Calculated properties

* rhombohedral NiI3 (R-3): HSE06 calculated bandgap 0.00 eV
* hexagonal K3Sr3AlP4 (P63mc): HSE06 calculated bandgap 1.81 eV
* monoclinic Pa2OF8 (C2/m): r2SCAN calculated bandgap 3.93 eV
* orthorhombic Bi3IrO7 (Cmcm): HSE06 calculated bandgap 0.00 eV
* tetragonal La2YMgO (P4/mmm): r2SCAN+rVV10 calculated bandgap 0.00 eV
* monoclinic Na3UNp2N6 (C2/m): HSE06 calculated bandgap 0.48 eV
* pyroxene CaMnGe2O6: HSE06 calculated bandgap 2.91 eV; vs experiment: band gap 3.44 eV (powder, diffuse reflectance)
* monoclinic La2PdS3 (C2/c): HSE06 calculated bandgap 1.69 eV
* orthorhombic Ce2US5 (Pnma): r2SCAN calculated bandgap 0.17 eV
* C6H6O2S (P21/c): HSE06 calculated bandgap 3.06 eV
* orthorhombic AgInSbS4 (Imma): HSE06 calculated bandgap 0.00 eV
* Mn4Si5O15 (P-1): r2SCAN+U calculated bandgap 1.11 eV
* monoclinic C6H24B2CrN2 (C2/c): HSE06 calculated bandgap 4.47 eV
* tetragonal RaFeAsO (P4/nmm): HSE06 calculated bandgap 0.00 eV
* orthorhombic C8H8Cl4N4Pt (Cmce): HSE06 calculated bandgap 3.49 eV
* monoclinic BiCd(BF4)F6 (P21/c): r2SCAN calculated bandgap 3.24 eV